Computed values

crystal & space group & system & experiment & theory & mean atomic volume [Å³/atom] \\
\hline
BaSnScNbO6 & R3m & - & - & SevenNet-0 (machine-learned potential) & 14.5 \\
Mn4TaTi3 & No. 69 & - & - & SevenNet-0 (machine-learned potential) & 13.6 \\
C3H9ClSn & No. 11 & - & - & PET-OMAD-S+D3(BJ) (machine-learned potential) & 10.8 \\
MoW2Ta3 & No. 65 & under biaxial strain of -0.5% in the (100) plane & - & DFT-r2SCAN & 16.7 \\
rutile TaO2 & - & - & TaO2 (I41/a): volume = 11.31 Å³/atom (diffraction) & PET-MAD-S 1.6 (machine-learned potential) & 11.7 \\
Hg3PbSSe3 & No. 156 & under biaxial strain of -3% in the (0001) plane & - & DFT-HSE06 & 29.8 \\
N & No. 2 & uniaxial strain ∥ [010]: +0.75% & - & MACE-MPA-0+D3(BJ) (machine-learned potential) & 23.5 \\
V2MoSi2 & P4/mbm & - & - & DFT-r2SCAN & 13.4 \\